Calculated properties

r2SCAN run on SrCaZn₂Cl₈ (space group I4̄, #82), sheared by +1.8% between the [001] and [110] axes finished: computed VBM–CBM gap = 5.14 eV
MS-B86bl run on YHfIn₂ (space group P4/mmm, #123) finished: computed VBM–CBM gap = 0.00 eV
HSE06 run on Ti₄Pt (space group R3̄m, #166) finished: computed VBM–CBM gap = 0.00 eV
r2SCAN+rVV10 run on tetragonal SrNbO₃ finished: computed VBM–CBM gap = 0.00 eV
r2SCAN run on chalcopyrite CuBSe₂, uniaxial [001] strain of -1.5% finished: computed VBM–CBM gap = 1.62 eV
r2SCAN run on Zr₂NS (space group P6₃/mmc, #194), in the unit cell of Zr₂CS finished: computed VBM–CBM gap = 0.00 eV
HSE06 run on AuCu₂SbS₄ (space group I4̄2m, #121), uniaxial [001] strain of -1% (remark: doubtful) finished: computed VBM–CBM gap = 0.52 eV
GW (G₀W₀@PBEsol) run on LiCaAs (space group P6̄m2, #187) finished: computed VBM–CBM gap = 0.77 eV
PBEsol run on Ca₃CuAl₃Sn₂ (space group P6̄2m, #189) finished: computed VBM–CBM gap = 0.00 eV
BLYP run on MoCuNi₂ (space group Pmm2, #25) finished: computed VBM–CBM gap = 0.00 eV
HSE06 run on Bi₂O₂Se (space group I4/mmm, #139) finished: computed VBM–CBM gap = 1.15 eV
r2SCAN run on ZnWO₄ (space group P2/c, #13), uniaxial [010] strain of -2% finished: computed VBM–CBM gap = 3.31 eV
HSE06 run on ZrMnCoGe (space group F4̄3m, #216), biaxially strained by +3% in the (001) plane finished: computed VBM–CBM gap = 0.94 eV
DD-r2SCANH run on BiSBr (space group P2₁/m, #11) finished: computed VBM–CBM gap = 2.54 eV [experiment: BiSBr (Pnma): band gap 1.95 eV (experimental value quoted from Springer Materials)]
vdW-DF-cx run on InSbTe3 (space group R3m), +1.5% shear strain between [1-100] and [0001] finished: computed VBM–CBM gap = 0.00 eV
r2SCAN run on Zn₃N₂ (space group C2/m, #12) finished: computed VBM–CBM gap = 0.00 eV [experiment: Zn3N2 (cubic anti-bixbyite, Ia-3): band gap 1.15 eV (film, optical transmittance and reflectance)]